Computed values

wurtzite CdTe (P63mc), (10-10) surface, 12.1 Å film; HSE06@PBE; calculated direct band gap 1.829 eV; vs expt.: CdTe (P63mc): band gap = 1.47 eV (film, UV-Vis absorption)
Mg3AsBi (Pm, monoclinic); DFT (PBE); density of electronic states g(E) within roughly 0.4 eV on either side of the Fermi level 0.084 states/eV per atom
CoPtAl2 (P4/mmm), Ag substituting for Pt, 1 in 8; DFT (PBE); lattice parameter a 2.995 angstrom; c lattice constant 5.936 angstrom; average distance from the dopant site to its 14 nearest neighbors 2.820 angstrom; relative variation of the volume per atom 0.540 %
Al2Ga4P3As3 (Cm, monoclinic); DFT-LDA; electron effective mass m* 0.15 m0
In2Al2As2SbP (Pm); r2SCAN+D3(BJ) (remark: doubtful); m_h* (harmonic average over directions) 0.372 m0
In2AlN2P (Cm, monoclinic); DFT (PBEsol); ΔH_f -0.27 eV/atom
TiSnSe4 (P2/m, monoclinic); MACE-MPA-0 (machine-learned potential) (remark: doubtful: it includes the strain energy of another functional's geometry); ΔH_f -0.68 eV/atom
SrCaSn (Pnma, orthorhombic), (010) face, 10.3 Å thick layer; MACE-MPA-0 (machine-learned potential); surface energy per unit area 0.60 J/m2
thortveitite-type cadmium diarsenate (C2/m, monoclinic), (110) face, 10.9 Å thick layer; DFT (PBEsol); surface energy per unit area 0.48 J/m2
TaNb3As3P (P1, triclinic); PET-MAD-S 1.6 (machine-learned potential); shear sound speed (polycrystalline) 3.243 km s⁻¹; elastic Debye temperature θ_D 416.3 K
monoclinic zirconium oxide; MACE-MPA-0+D3(BJ) (machine-learned potential); average volume per atom 12.1 A^3/atom; vs expt.: volume = 11.74 Å³/atom (diffraction)
Al2NP (R3m, rhombohedral), (11-20) face, 3.4 Å thick layer; HSE06 hybrid DFT; CBM depth below vacuum 2.90 eV
Ni3In2Bi2 (C2/m, monoclinic); DFT (PBE); lowest ω_opt(Γ) (< 0 if imaginary) 51.06 cm^-1
monoclinic HfO2 (P21/c); HSE06@PBE; calculated direct band gap 5.932 eV; vs expt.: smallest direct gap = 5.61 eV (monoclinic, powder, 300 K, diffuse reflectance)
indium(III) nitride (InN), (110)-oriented film, ~11 Å thick; DFT (PBE); ionization potential (IP) 5.21 eV
orthorhombic nickel monogermanide (Pnma, orthorhombic), (100) face, 7.9 Å thick layer; DFT (PBEsol); average nearest-neighbor distance 2.349 angstrom; extent of the slab's atomic coordinates along the surface normal 7.152 angstrom; shortest nearest-neighbor distance 2.314 angstrom